Computed values

With HSE06+D3(BJ), we obtain for a neutral As vacancy (site 4 of 4) in Ga5AlAs6 in R3 (48-atom cell) (remark: doubtful: the k-mesh, or the interpolation on it, may be too coarse) a net magnetic moment of the simulation cell (spin only) of 1 μB and a largest single-site spin moment (m_max) of 0.049 μB.
Calculations on a two-dimensional crystal of orthorhombic B1 N1 in Fmm2, No. 42 (2 layers) with rev-vdW-DF2 yield a VBM depth below vacuum of 5.92 eV.
Calculations on orthorhombic Co2 Ni2 Rh1 in Immm, No. 71 with PBEsol yield a density of electronic states g(E) within roughly 0.4 eV on either side of the Fermi level of 1.290 states/eV per atom, a spin polarisation in the vicinity of the Fermi level of -42.26 %, a largest single-site spin moment (m_max) of 1.705 μB and a ΔH_mix relative to RhCo4 (Immm) and RhNi4 (Immm) of -5.939 meV/atom.
Calculations on monoclinic Al1 As1 Ga1 P1 in Cm, No. 8 with PBEsol yield a unit cell dimension a of 6.809 Å, a unit-cell parameter b of 3.932 Å, a cell parameter along the c axis of 6.815 Å, a density of 3.911 g/cc, an average nearest-neighbor distance ⟨d_NN⟩ of 2.388 Å and a mean separation ⟨d⟩ between gallium and its 4 closest neighbors of 2.406 Å.
Calculations on monoclinic Al5 As1 In2 Sb6 in Cm, No. 8 with PET-MAD-S 1.6 (machine-learned potential) yield a shear modulus (VRH average) of 26.08 GPa, a Young's modulus E in the Hill approximation of 66.66 GPa, a Voigt-Reuss-Hill Poisson ratio ν_VRH of 0.278, a Vickers hardness (empirical model) of 3.938 GPa, a speed of sound (longitudinal, polycrystalline) of 4.273 km s⁻¹ and a transverse acoustic velocity v_T in polycrystalline form of 2.369 km s⁻¹.
Calculations on the (100) surface of Si2CN4 in Aea2 (13.8 Å film) with PET-OMAD-S (machine-learned potential) yield a surface energy per unit area of 1.26 J/m2.
With LDA, we obtain for a (111) film of Cr (about 7 Å thick, with Mn for the outermost Cr) (remark: doubtful) a magnetic moment per atom of 0.35 μB/atom.
Calculations on trigonal Mg1 Te2 Zn1 in P3m1, No. 156 with PBEsol yield a calculated band gap E_g of 1.26 eV.
Calculations on rhombohedral Al2 Co3 Cu3 in R-3m, No. 166 with r2SCAN yield a magnetic moment per atom of 0.49 μB/atom.
Calculations on a trigonal C1 Nb2(11-20) slab in P-3m1, No. 164 (6.2 Å film) with PBE yield a work function Φ of 3.39 eV.
With PBE+rVV10L, we obtain for oxygen-site phosphorus (site 1 of 2) in tetragonal Ge2 Hf1 O8 Zr1 in I-4, No. 82 (1 in 16) a net magnetic moment of the simulation cell (spin only) of 1 μB and a largest single-site spin moment (m_max) of 0.127 μB.
Calculations on neutral antisite nickel on the vanadium sublattice in cubic Ni1 Si1 V1 in F-43m, No. 216 (24-atom cell, from the pure elements) with MACE-MPA-0 (machine-learned potential) yield a defect formation enthalpy ΔH_f of 0.57 eV.
With PBEsol+U, we obtain for HfTiO4 in I-4m2 a V/N of 12.8 A^3/atom.
Calculations on indium-site tungsten in rhombohedral Al1 In1 O3 in R32, No. 155 (1 in 8) with vdW-DF-cx yield a net magnetic moment of the simulation cell (spin only) of 2.926 μB and a largest single-site spin moment (m_max) of 2.000 μB.
Calculations on tellurium-site bromine (next to 4 Hg) in trigonal Cd1 Hg2 Te3 in P3m1, No. 156 (1 in 12) with r2SCAN yield a unit cell dimension a of 4.685 Å, a cell parameter along the c axis of 11.37 Å, an average bond length at the dopant site (4 nearest neighbors) of 3.079 Å and a relative change in volume per atom of 1.523 %.
With PET-OMAD-S (machine-learned potential), we obtain for a neutral palladium vacancy (site 1 of 3) in orthorhombic Pd5 Pt1 Si3 in Amm2, No. 38 (36-atom cell, from the pure elements) a defect formation enthalpy ΔH_f of 1.54 eV.
With optB88-vdW, we obtain for the (100) surface of collapsed tetragonal CaFe2As2 in I4/mmm (3.9 Å film) (remark: doubtful: it includes the strain energy of another functional's geometry) a surface energy per unit area of 1.39 J/m2.
With PBE, we obtain for orthorhombic Al6 Co1 Ni3 Ru2 in Cmmm, No. 65 a bulk elastic modulus of 177 GPa.
With PET-OMat-S (machine-learned potential), we obtain for a neutral molybdenum vacancy (site 1 of 2) in hexagonal Mo3 S8 W1 in P-6m2, No. 187 (48-atom cell, from the pure elements) (remark: doubtful: it includes the strain energy of another functional's geometry) a defect formation enthalpy ΔH_f of 6.31 eV.
With PBEsol, we obtain for a trigonal C1 Ge2 Si3(11-20) slab in P3m1, No. 156 (5.4 Å film) an average nearest-neighbor distance ⟨d_NN⟩ of 2.156 Å, a height difference between the highest and lowest nuclei in the film of 4.746 Å and a minimum distance between any two atoms of 1.824 Å.
Calculations on triclinic Br3 Cl5 Nb2 in P1, No. 1 with PET-MAD-S 1.6+D3(BJ) (machine-learned potential) yield a shear modulus (VRH average) of 8.84 GPa, a Young's modulus E in the Hill approximation of 22.67 GPa, a Γ-point frequency of the computational cell's topmost phonon branch of 363.1 cm-1 and a ΔH_mix relative to NbCl4 (C2/m) and NbBr4 (C2/m) of 9.215 meV/atom.
Calculations on an orthorhombic Ge2 Pt1(010) slab in Pnnm, No. 58 (9.3 Å film) with PET-OMAD-S (machine-learned potential) yield a surface energy per unit area of 1.24 J/m2.
With PBE, we obtain for a rock-salt CaSe(001) slab in Fm-3m, No. 225 (11.9 Å film) a VBM depth below vacuum of 4.82 eV.
Calculations on a (100)-oriented film of Al1 In6 (about 12 Å thick, with Mg for the outermost In) with PBE yield an average nearest-neighbor distance ⟨d_NN⟩ of 3.067 Å, a thickness excluding van der Waals radii of 9.427 Å and a distance from a substituent to the closest unsubstituted atom of the slab of 2.939 Å.
With rigid-ion Morse (force field), we obtain for CoMgZn3O5 in Imm2 a shear modulus (VRH average) of 107.1 GPa, a Young's modulus E in the Hill approximation of 268.1 GPa, a Γ-point frequency of the computational cell's topmost phonon branch of 663.8 cm-1 and a ΔH_mix relative to CoZn4O5 (Immm) and CoMg4O5 (Immm) of 0.473 meV/atom.
Calculations on an orthorhombic As1 Mn1(001) slab in Pnma, No. 62 (6.0 Å film) with rev-vdW-DF2 yield a magnetic moment per atom of 1.16 μB/atom.
Calculations on the (11-20) surface of Mg3STe2 in P-3m1 (6.0 Å film) with HSE06 yield a VBM depth below vacuum of 4.88 eV.
Calculations on a neutral scandium vacancy in zinc-blende ScN in F-43m, No. 216 (32-atom cell, N-rich) with PBE yield a defect formation enthalpy ΔH_f of 6.14 eV.
With SevenNet-0 (machine-learned potential), we obtain for a hexagonal GaP(11-20) slab (3.8 Å film) a surface energy per unit area of 0.55 J/m2. Experiment gives GaP (zinc-blende, F-43m) a surface energy of 1.9 J/m² ((110) face).
Calculations on Ni3TeO6 in R3 with PBE yield a unit cell dimension a of 5.143 Å and a cell parameter along the c axis of 13.96 Å. Experimentally, it has a = 5.106, c = 13.762 Å (295 K, X-ray powder diffraction).
Calculations on Pd4SeS7 in R3 with PBE (remark: doubtful: the cell and its end members may not have kept one structure) yield a ΔH_mix relative to PdSe2 (Pa-3) and PdS2 (Pa-3) of 8.651 meV/atom.
Calculations on Ga substituting for Ge (site 5 of 7) in Ge7C in P3m1 (3.57% Ga) with PBEsol yield a unit cell dimension a of 3.818 Å, a cell parameter along the c axis of 12.74 Å, an average bond length at the dopant site (4 nearest neighbors) of 2.394 Å and a relative change in volume per atom of -0.131 %.